{"compound": "cesium tetrafluoromanganate(II) (Cs₂MnF₄)", "space_group": "I4/mmm", "method": "WC", "remark": "doubtful: it includes the strain energy of another functional's geometry", "formation enthalpy [eV/atom]": -2.54}
{"compound": "Sr4Se3", "space_group": "R-3m", "method": "rev-vdW-DF2", "mean atomic volume [Å³/atom]": 34.8}
{"compound": "BaSbSe2F", "space_group": "P21/c", "method": "r²SCAN+D3(BJ)", "hole effective mass m_h* harmonically averaged over directions [m0]": 2.119}
{"compound": "silver thiophosphate (Ag₃PS₄)", "space_group": "Pmn2₁", "system": "-1.2% uniaxial strain along [010]", "method": "HSE06 hybrid DFT", "computed E_g^dir [eV]": 2.224, "experiment": "unstrained Ag3PS4 (Pmn21): band gap 2.43 eV (powder, diffuse reflectance)"}